{"formula": "Ba2Pb2NiFe2O8", "sg": "I4/mmm", "xc": "r2SCAN+U+rVV10", "shear modulus μ [GPa]": 37, "Young's modulus (Y) [GPa]": 91}
{"formula": "YCoSi2", "sg": "R-3m, no. 166", "xc": "r2SCAN", "bulk modulus B_0 [GPa]": 134}
{"formula": "ScRhCu2", "sg": "P4mm", "xc": "r2SCAN", "V/N [Å3/atom]": 14.3}
{"formula": "BiOsO4", "sg": "Cmcm, no. 63", "xc": "r2SCAN", "bulk modulus B_0 [GPa]": 145}
{"formula": "VAsO5", "sg": "P1", "case": "(011) surface", "xc": "r2SCAN", "surface energy per unit area [J m⁻²]": 0.39}
{"formula": "Ti2Co3RhSn2", "sg": "Pn-3m", "xc": "r2SCAN", "net magnetic moment μ [μ_B/atom]": 0.50}
{"formula": "Ag2ZnSnS3", "sg": "Cc, no. 9", "xc": "r2SCAN+rVV10", "theoretical density [g cm⁻³]": 5.56, "cohesive energy (E_coh) [eV/atom]": 3.41}
{"formula": "brownmillerite Sr2Fe2O5", "sg": "Pbcm, no. 57", "xc": "r2SCAN+U", "net magnetization per magnetic atom after relaxation of the spin directions [μB]": 0.00}
{"formula": "Cu3In2Ga3P2S6", "sg": "I-43m, no. 217", "xc": "r2SCAN+rVV10", "ΔE_f [eV/atom]": -0.62}
{"formula": "RhTi4N3", "sg": "P63/mmc, no. 194", "xc": "PBEsol", "shear modulus μ [GPa]": 103.2, "Young's modulus (Y) [GPa]": 273}
{"formula": "CaHfGe2", "sg": "P21/m, no. 11", "xc": "r2SCAN", "net magnetic moment μ [μ_B/atom]": 0.00}
{"formula": "CuGe2Sb2", "sg": "P3, no. 143", "xc": "r2SCAN+rVV10", "net magnetic moment μ [μ_B/atom]": 0.00}
{"formula": "AuRuF7", "sg": "P21/m, no. 11", "xc": "r2SCAN+rVV10", "computed bandgap energy [eV]": 0.74}
{"formula": "WN2", "sg": "P21/c, no. 14", "case": "spin-unpolarized", "xc": "r2SCAN", "computed bandgap energy [eV]": 0.25}
{"formula": "Co3Se4", "sg": "P-31m, no. 162", "xc": "r2SCAN", "theoretical density [g cm⁻³]": 6.94, "decomposition energy (negative if stable) [meV atom⁻¹]": 42, "cohesive energy (E_coh) [eV/atom]": 3.77, "electronic density of states at the Fermi level N(E_F) [per eV per atom]": 0.23, "experimental value": "Co3Se4 (bornhardtite, Fd-3m): density = 6.166 g/cm³ (calculated from X-ray cell)"}
{"formula": "GdAlO3 perovskite", "sg": "Pnma, no. 62", "xc": "r2SCAN", "computed bandgap energy [eV]": 4.82, "experimental value": "optical gap = 7.08 eV (host exciton energy)"}